{"formula": "monoclinic Nd₂MgTiO₆", "sg": "No. 14", "xc": "r2SCAN", "volume [Å3/atom]": 11.9}
{"formula": "triclinic Sr₁₆V₇SiO₃₂", "sg": "No. 2", "xc": "r2SCAN+U", "volume [Å3/atom]": 13.1}
{"formula": "triclinic Ag₂₄IrP₇Te₃₂", "sg": "No. 1", "xc": "r2SCAN+rVV10", "volume [Å3/atom]": 28.8}
{"formula": "RbK3(TeO3)2", "sg": "P-3", "xc": "r2SCAN", "volume [Å3/atom]": 21.1}
{"formula": "LiNbO3-type MgTiO3", "sg": "R3c", "xc": "r2SCAN+rVV10", "volume [Å3/atom]": 10.1, "measured": "MgTiO3 (R-3): volume = 10.25 Å³/atom (diffraction)"}
{"formula": "orthorhombic Na₂ZnBr₄", "sg": "No. 62", "xc": "r2SCANh", "volume [Å3/atom]": 29.7, "measured": "volume = 29.81 Å³/atom (diffraction)"}
{"formula": "orthorhombic Y₂Cu₃Si", "sg": "No. 25", "xc": "r2SCAN", "volume [Å3/atom]": 18.4}
{"formula": "hexagonal Cr₃GaC₂", "sg": "No. 194", "xc": "r2SCAN", "volume [Å3/atom]": 10.9}
{"formula": "cubic PrB₁₂", "sg": "No. 225", "xc": "r2SCAN", "volume [Å3/atom]": 8.4}
{"formula": "tetragonal CaPd₄P₃", "sg": "No. 123", "xc": "r2SCAN", "volume [Å3/atom]": 16.1}
{"formula": "triclinic ordered Sb₂Se₂.₆₂₅S₀.₃₇₅", "sg": "No. 2", "xc": "r2SCAN+rVV10", "volume [Å3/atom]": 27.6}
{"formula": "RbHfF5", "sg": "Cmce", "xc": "r2SCAN", "volume [Å3/atom]": 14.9, "measured": "RbHfF5 (P21/c): volume = 14.90 Å³/atom (diffraction)"}
{"formula": "Ca2Sb2O7", "sg": "Imma", "xc": "r2SCAN", "volume [Å3/atom]": 12.7, "measured": "Ca2Sb2O7 (Fd-3m): volume = 12.27 Å³/atom (diffraction)"}
{"formula": "tetragonal La₅InTe₄", "sg": "No. 87", "xc": "r2SCAN+rVV10", "volume [Å3/atom]": 34.2}
{"formula": "hexagonal Pd₅AuIn₃", "sg": "No. 193", "xc": "r2SCAN", "volume [Å3/atom]": 17.0}
{"formula": "V5As3", "sg": "Pnma", "xc": "r2SCAN+rVV10", "volume [Å3/atom]": 14.9}